- NaFeO3 (R-3): HSE average volume per atom 11 Å³ per atom
- ordered Sc0.25In0.5Al0.25N (Cmmm), P = 1.5 GPa: r²SCAN average volume per atom 11 Å³ per atom
- ordered In0.25Ga0.75Sb0.75As0.25 (Pm): r²SCAN average volume per atom 29 Å³ per atom
- SrPd2In (P63/mmc), uniaxially strained by +0.5% along [11-20]: r²SCAN average volume per atom 24 Å³ per atom
- Sr2PtAl (R3m): OFR2 average volume per atom 33 Å³ per atom
- Ag2VPO6 (C2/m), biaxial ε_∥ = +2%, (010) plane: MACE-MPA-0 (machine-learned potential) average volume per atom 14 Å³ per atom [measured: unstrained Ag2VPO6 (C2/m): volume = 12.33 Å³/atom (diffraction)]
- Nb2S5 (C2/m): vdW-DF3-opt2 average volume per atom 29 Å³ per atom
- Rb2LiYF6 (Fm-3m): GGA-PBEsol average volume per atom 15 Å³ per atom